Simulation summary

K3SbO4 (P-43n), ε_biax = -3% in the (001) plane | hybrid DFT (HSE06) | calculated energy gap: 4.5 eV
TaVSe4 (P2/m) | r2SCAN+D3(BJ) | DOS within ~0.2 eV of EF: 0.359 states/eV per atom | spin polarization P close to the Fermi level: 52.70 % | maximum site-projected spin moment: 1.735 μB
Ba2RuCdN (P4/mmm) | DFT (PBEsol) | volume per atom: 25 Å³ per atom
WMo2S2Te4 (P3m1) | vdW-DF2 | volume per atom: 27 Å³ per atom
Rb3AlF6 (I4/mmm), on the lattice of Cs3AlF6 | GW (G₀W₀@HSE06) | calculated energy gap: 9.3 eV
strontium stannate (SrSnO3) (Imma), pressurized to 10 GPa | LC-ωPBE | calculated energy gap: 9.8 eV; vs experiment: SrSnO3 (perovskite, Pnma) at ambient pressure: optical gap = 4.06 eV
TaPd3Rh5 (Imm2) | SevenNet-l3i5 (machine-learned potential) | volume per atom: 15 Å³ per atom
strontium chromate (SrCrO4) (Pnma), constrained to the BaCrO4 lattice | DFT (PBEsol) | strong-absorption onset (α = 10 μm⁻¹): 2.757 eV | reflectivity at 589 nm: 18.37 % | index of refraction n for 589 nm light: 2.500 | extinction coefficient k at 589 nm: 0.000 | index of refraction n for 193 nm light: 2.152 | extinction coefficient k at 193 nm: 1.589; vs experiment: unstrained SrCrO4 (P21/c): refractive index = 2.01
NpNi2 (R-3m) | DFT (r2SCAN) | volume per atom: 15 Å³ per atom; vs experiment: NpNi2 (Fd-3m): volume = 14.90 Å³/atom (diffraction)
HfZrTaSe6 (P3m1) | DFT (LDA) (remark: doubtful: it includes the strain energy of another functional's geometry) | heat of formation: -1.2 eV per atom
ordered Ba0.75Sr0.25NiO2 (Imm2), under uniaxial strain of +0.5% in the [001] direction | hybrid DFT (HSE06) | calculated energy gap: 2.9 eV
TaCo2 (Fd-3m), constrained to the PuCo2 lattice | DFT (PBEsol) | net spin moment: 0.3 μ_B/atom